Sn6Ir7Cr4 (Im-3m) by PBE -> V/N 17.8 Å3/atom
Bi2Te3 (R-3m) by GFN1-xTB (tight binding) -> bulk modulus K 63 GPa [expt.: bulk modulus = 37.4 GPa (at room temperature)]
WZrHfSe6 (P3m1) by rSCAN (remark: doubtful: it includes the strain energy of another functional's geometry) -> formation enthalpy -1.09 eV per atom
Sb2RuCoO6 (P4mm), at p = 2 GPa by rev-vdW-DF2 -> relative volume variation -4.311 %
ordered CdSe0.5S0.25Te0.25 (Pmm2), -1.5% uniaxial deformation along [100] by PBE -> theoretical E_g^dir 0.256 eV
bismuth sulfide, nanosheet, ε_biax = -1% in plane by SCAN -> electron affinity 4.38 eV
NbIr3 (Pm-3m), on the lattice of ZrIr3 by PBE -> theoretical electronic band gap 0.00 eV
ordered Ge0.25Si0.75O2 (P321), biaxial ε_∥ = +1%, (0001) plane by PBEsol -> theoretical electronic band gap 4.47 eV
ordered Sn0.5Ge0.5Se0.5Te0.5 (Pm), +1.6% uniaxial deformation along [010] by GW (G₀W₀@PBE) -> theoretical E_g^dir 0.760 eV
HgPd (P2_13) by revTPSS -> N(E) within ~0.2 eV of E_F 0.432 states/eV per atom
Fe4CoGeC2 (I4/mcm) by PBE -> largest on-site spin moment 1.200 μB
Ba2SrTi3O9 (P4/mmm), +1% uniaxial strain along [001] by r²SCAN -> theoretical electronic band gap 2.16 eV
Al3B5N8 (Imm2), at 4.5 GPa by rev-vdW-DF2 (remark: doubtful) -> hole effective mass m_h* harmonically averaged over directions 1.189 m₀
SnSi5Ge6 (Cm) by r²SCAN -> V/N 22.4 Å3/atom
ordered PbS0.875Se0.125 (P2/m), biaxial ε_∥ = -0.75%, (001) plane by r²SCAN -> longest S–X distance (X = first-shell neighbor) 3.007 angstrom, (001) out-of-plane strain 0.765 %
zirconium silicate (Cmmm) by mBJ -> theoretical E_g^dir 2.672 eV
W2Nb (P-3m1) by r²SCAN -> N(E) within ~0.2 eV of E_F 0.726 states/eV per atom, mean magnitude of the group velocity on the Fermi surface 5.840 10⁵ m/s
Ti2TaZrSi4 (Pmmm) by PBEsol -> longest Zr–X distance (X = first-shell neighbor) 2.947 angstrom
ordered PbS0.5Se0.5 (R-3m), biaxial ε_∥ = +3%, (11-20) plane by PET-OMAD-S (machine-learned potential) -> total energy per atom referenced to zero strain 12.25 meV per atom, average in-plane stress (tensile positive) 2.317 GPa
ordered TaAs0.5P0.5 (Imm2), shear strain of +1.5% between the [010] and [100] directions by PBE -> N(E) within ~0.2 eV of E_F 0.139 states/eV per atom, total energy per atom referenced to zero strain 2.191 meV per atom, shearing stress 2.797 GPa
ZrS2 (P21/c), +1.2% biaxial strain in the (001) plane by PBEsol -> longest Zr–X distance (X = first-shell neighbor) 2.684 angstrom, (001) out-of-plane strain -1.224 %
Zn6MgO7 (Imm2) by rigid-ion Morse (force field) -> lowest optical-branch frequency at the BZ center (negative for an imaginary mode) 51.37 cm^-1
zinc-blende titanium carbide (F-43m) by PBEsol -> Hill-averaged shear modulus G_H 33.89 GPa, modulus of elasticity (Hill average) 95.45 GPa, elastic modulus C11 194.5 GPa, elastic modulus C12 162.9 GPa, elastic modulus C44 56.08 GPa [expt.: TiC (Fm-3m): Young's modulus = 462 GPa (298 K, average value); TiC (cubic, Fm-3m): shear modulus = 182 GPa (polycrystal, 293 K)]
AgCuCoSn (F-43m) by MACE-MPA-0 (machine-learned potential) -> V/N 15.4 Å3/atom